DFT results

With PBE0@PBE, we obtain for the (100) surface of SiO2 in I41/amd (5.3 Å film) a calculated direct band gap of 6.789 eV. When bulk SiO2 (P42/mnm) is measured, the optical gap is 8.75 eV (single crystal, 290 K, optical absorption threshold).
With rVV10, we obtain for an isolated sheet of MoSeTe in R3m (1L) a calculated direct band gap of 1.387 eV.
With HSEsol, we obtain for an isolated sheet of ordered In$_{0.5}$Ga$_{0.5}$S in P$\bar{3}$m1 (2-layer) a calculated direct band gap of 2.434 eV.
With DFT-PBEsol, we obtain for the (11$\bar{2}$0) face of InGa$_2$P$_3$ in P3m1 (7.9 Å slab) a calculated direct band gap of 1.550 eV.
With DFT-HSE06, we obtain for the (100) surface of Mg6SiGe2 in Immm (4.5 Å film) a calculated direct band gap of 0.837 eV.
With DFT-r2SCAN, we obtain for a (10$\bar{1}$0)-oriented film of MgCd$_2$Zn$_3$O$_6$ (~10 Å thick ({11-20} of the parent hexagonal lattice), outermost Cd replaced by Hg) a calculated direct band gap of 1.583 eV.
With PBE+D3(BJ), we obtain for the (110) surface of zinc-blende AlAs in F-43m (6.0 Å film) a calculated direct band gap of 0.558 eV. As measured, bulk AlAs (zincblende, F-43m) has a smallest direct gap of 3.14 eV (300 K, transmission).
With HSE06@PBE, we obtain for an isolated sheet of ordered WS$_{0.5}$Se$_{1.5}$ in C2/m (1L) a calculated direct band gap of 2.174 eV.
Calculations on the (11$\bar{2}$0) face of ordered Mg$_{0.5}$Zn$_{0.5}$O in P3m1 (9.9 Å slab) with PBE0@PBE yield a calculated direct band gap of 4.512 eV. In experiments on Mg0.5Zn0.5O (alloy, P63mc), the band gap is 4.5 eV (film).
With HSEsol, we obtain for an isolated sheet of Bi$_2$Te$_3$ in R$\bar{3}$m (2-layer) a calculated direct band gap of 0.844 eV. Experiment gives bulk Bi2Te3 (R-3m) a smallest direct gap of 0.18 eV.
Calculations on the (0001) face of ScAl$_2$N$_3$ in P$\bar{3}$m1 (12.7 Å slab) with DFT-HSE06 yield a calculated direct band gap of 3.739 eV.
Calculations on tetragonal Pb₄TeSSe₂(1 1 0) surface in P4mm, No. 99 (12.3-Å-thick slab) with DFT-HSE06 yield a calculated direct band gap of 1.268 eV.
Calculations on the (100) face of ordered Ga$_{0.5}$Al$_{0.5}$N in P$\bar{4}$m2 (14.1 Å slab) with DFT (LDA) yield a calculated direct band gap of 2.299 eV.
Calculations on anatase-type SnO2 in I41/amd with HSE06@PBE yield a calculated direct band gap of 3.979 eV. Experimentally, SnO2 (rutile, P42/mnm) has a band gap of 3.8 eV (powder, UV-vis-NIR diffuse reflectance).
With HSE06@PBE, we obtain for the (001) face of Ta$_2$O$_5$ in C2/m (13.8 Å slab) a calculated direct band gap of 4.242 eV. In experiments on bulk Ta2O5 (Amm2), the band gap is 4.0 eV (powder, diffuse reflectance).
Calculations on MgO with GLLB-SC yield a calculated direct band gap of 7.920 eV. When it is measured, the band gap is 7.8 eV.